First-principles data

With PBE+D3(BJ), we obtain for W4S7Se (Pm, monoclinic) (uniaxial [010] strain of -1%) a calculated electronic band gap of 0.85 eV.
Calculations on ZrGeSi2O8 (P2/m, monoclinic) with DFT (PBE) yield a shortest Si–neighbor distance in the first coordination shell of 1.800 Å and a maximum distance from Si to its first-shell neighbors of 1.856 Å.
Calculations on the zirconium vanadium nitride ZrVN2 (P-6m2, hexagonal) (at 7.5 gigapascals) with DFT (PBEsol) yield a volume of 9.8 Å³ per atom.
With hybrid DFT (HSE06), we obtain for the beryllium cadmium oxide Be3CdO4 (I-42m, tetragonal) (at the lattice parameters of Be3MgO4) a calculated minimum direct band gap of 5.209 eV.
With DFT (LDA), we obtain for PbSiGe2 (P-4m2, tetragonal) (P222 site ordering) (remark: doubtful: it includes the strain energy of another functional's geometry) an energy per atom referenced to the P-4m2 atomic arrangement of 0.005 meV per atom.
Calculations on a two-dimensional crystal of tungsten selenide WSe2 with CHGNet 0.3.0 (machine-learned potential) (remark: without LO-TO splitting) yield an ω_max(Γ) of 271 1/cm.
With rev-vdW-DF2, we obtain for Si3CSn2 (P3m1, trigonal) ((0001) plane strained biaxially by +3%) a volume of 22.2 Å³ per atom.
With RPBE, we obtain for PdTe2 (P-3m1) a volume of 26.0 Å³ per atom. Measurements on it find a volume of 23.90 Å³/atom (113 K, diffraction).
Calculations on In2SbAs (P-4m2) with MACE-MPA-0 (machine-learned potential) (remark: without LO-TO splitting) yield an ω_max(Γ) of 194 1/cm.
Calculations on anatase-type ZrO2 (I41/amd) with DFT (PBE) yield an incompressibility of 173 GPa. Measurements on ZrO2 (P21/c) find a bulk modulus of 187 GPa (single crystal, average of single-crystal elastic constants from Brillouin scattering).
With DFT (r2SCAN), we obtain for the lead calcium titanium oxide PbCaTi2O6 (I-42m, tetragonal) an E_form of -2.96 eV per atom.
With DFT (PBEsol), we obtain for Hf3ZrO8 (Amm2) (+1.6% uniaxial strain along [100], other dimensions held) a strain energy of 3.135 meV per atom and a tension-positive uniaxial stress of 5.985 GPa.
Calculations on MnP-type FeAs (Pnma, orthorhombic) ((100) plane strained biaxially by -1.5%) with DFT (PBEsol) yield a lattice constant a of 5.450 Å, a unit-cell edge length b of 3.171 Å, a length of lattice vector c of 5.871 Å, a ρ of 8.561 g/cm^3, an average distance from each atom to its closest neighbor of 2.299 Å and a shortest As–neighbor distance in the first coordination shell of 2.299 Å. Measurements on FeAs (Pnma) find a = 5.44, b = 3.371, c = 6.026 Å (diffraction, on the paper's own axes). Measurements on unstrained FeAs (Pnma) find a density of 7.83 g/cm³.
With PBE+D3(BJ), we obtain for ZnGeN2 (P-6m2, hexagonal) a density of states N(E) averaged over approximately E_F ± 0.2 eV of 0.368 states/eV per atom and an average v_F of 3.278 10⁵ m/s.
Calculations on SiC (P6_3/mmc, hexagonal) with rev-vdW-DF2 yield a ρ of 2.291 g/cm^3, an average distance from each atom to its closest neighbor of 1.788 Å, a lattice constant a of 3.097 Å, a length of lattice vector c of 7.000 Å and a Si-site bond length averaged over the 3 nearest neighbours of 1.788 Å. When SiC (α (mainly 6H), P63mc) is measured, the density is 3216 kg/m³ (ceramic, hot-pressed, Al-based sintering aid).
Calculations on Ba2CuTeO6 (I4/mmm, tetragonal) (+3% (110) biaxial strain, out-of-plane dimension fixed) with DFT (PBEsol) yield a maximum local spin moment of 0.552 Bohr magnetons and a half-trace of the in-plane stress tensor (compression negative) of 6.101 GPa.
With DFT (r2SCAN), we obtain for La2MnSbO7 (Imma, orthorhombic) a net spin moment of 0.36 μB/atom.
Calculations on the lanthanum zinc titanium oxide La2ZnTi3O10 (I-4m2, tetragonal) with DFT (PBE) yield a lattice constant a of 3.840 Å, a length of lattice vector c of 27.40 Å, a ρ of 5.316 g/cm^3, an average distance from each atom to its closest neighbor of 1.989 Å, a shortest La–neighbor distance in the first coordination shell of 2.511 Å and a maximum distance from La to its first-shell neighbors of 2.928 Å.
With PET-MAD-S 1.6 (machine-learned potential), we obtain for CsTe2O6 (R-3m) (+1% biaxial strain in the (11-20) plane) (remark: doubtful) a volume of 16.1 Å³ per atom. In the lab, unstrained CsTe2O6 (R-3m) shows a volume of 15.55 Å³/atom (298 K, diffraction).
With DFT (PBEsol), we obtain for the lutetium niobium oxide LuNbO4 (P2_1, monoclinic) a ρ of 7.992 g/cm^3, an average distance from each atom to its closest neighbor of 2.012 Å, a lattice constant a of 5.113 Å, a unit-cell edge length b of 5.145 Å, a length of lattice vector c of 5.306 Å and a lattice angle β of the conventional cell of 98.95 deg.
Calculations on Ga2NCl (P-6m2, hexagonal) with r2SCAN+rVV10 yield an E_form of -0.41 eV per atom.
Calculations on rock-salt NdSe (Fm-3m) with DFT (PBE) (remark: without LO-TO splitting) yield an ω_max(Γ) of 165 1/cm.
With DFT (LDA), we obtain for HfZrCN (P3m1, trigonal) (at the lattice parameters of HfMoCN) a density of states N(E) averaged over approximately E_F ± 0.2 eV of 0.435 states/eV per atom and an average v_F of 4.137 10⁵ m/s.
With DFT (r2SCAN), we obtain for LaGa3 (Pm-3m) an E_form of -0.48 eV per atom.